r²SCAN0 predicts that AlOCl (aluminum oxychloride) (Pmmn, orthorhombic) has a calculated bandgap of 8.71 eV.
optB88-vdW gives MnNi (P4/mmm, tetragonal) a lattice parameter along the a axis of 2.543 Å and a c of 3.580 Å. In the lab, it shows a = 2.61, c = 3.49 Å (diffraction).
rev-vdW-DF2 gives ferroelectric tin thiohypodiphosphate an average volume per atom of 22.9 Å3/atom. Measurements on it find a volume of 22.86 Å³/atom (diffraction).
r²SCAN+D3 predicts that beta-alumina (NaAl11O17) has a formation energy from the elements of -3.25 eV/atom.
r²SCAN0 gives half-Heusler niobium iron antimonide a characteristic Debye temperature Θ of 367 K. Measurements on it find a Debye temperature of 375 K (polycrystal, calorimetric, C/T vs T² fit below 11 K).
hybrid DFT (HSE06) predicts that Ba2Cu3O4Cl2 (I4/mmm, tetragonal) has a formation energy from the elements of -1.69 eV/atom.
HSEsol predicts that Sr3Ga3TaSi2O14 (P321) has a calculated minimum vertical gap between the valence and conduction bands of 5.95 eV.
B3LYP gives L12 Mn3Ir an average volume per atom of 15.2 Å3/atom.
revTPSS predicts that W5B21 (P63/m, hexagonal) has a B0 of 297 GPa.
HSEsol gives CrOCl (chromium(III) oxychloride) (Pmmn, orthorhombic) a calculated bandgap of 3.27 eV. Experimentally, it has a band gap of 2.8 eV (bulk).
vdW-DF-cx gives NaYTe4O10 (P42/nbc, tetragonal) a lattice parameter along the a axis of 8.934 Å and a c of 13.424 Å. When it is measured, a = 8.934, c = 13.485 Å (298 K, diffraction).
PBE0 gives Co2B (dicobalt boride) (I4/mcm, tetragonal) a lattice parameter along the a axis of 4.908 Å and a c of 4.310 Å. Measurements on Co2B (I4/mcm) find a = 5.006, c = 4.212 Å (tetragonal).
DFT (r2SCAN) gives Be2C (Fm-3m) a binding energy per atom relative to free atoms of 5.36 eV/atom. As measured, it has a cohesive energy of 5.12 eV per atom (cubic, atomization energy from thermochemical data at 298 K).
HSE06+D3 predicts that palmierite-type strontium phosphate has a single-crystal elastic constant C33 of 217 GPa, a single-crystal elastic constant C44 of 50.9 GPa and a single-crystal elastic constant C66 of 50.2 GPa.
r²SCAN+rVV10, harmonic gives AgAuTe4 (P2/c) (remark: without LO-TO splitting) an ω_max(Γ) of 172 cm⁻¹. In the lab, AgAuTe4 (P2/c) shows a highest zone-centre phonon of 158 cm⁻¹ (300 K, polarized Raman).
BEEF-vdW predicts that nantokite (copper(I) chloride) has a single-crystal elastic constant C33 of 47.1 GPa, a single-crystal elastic constant C44 of 9.2 GPa and a single-crystal elastic constant C66 of 9.2 GPa. In experiments on it, the C44 is 13.6 GPa (nantokite).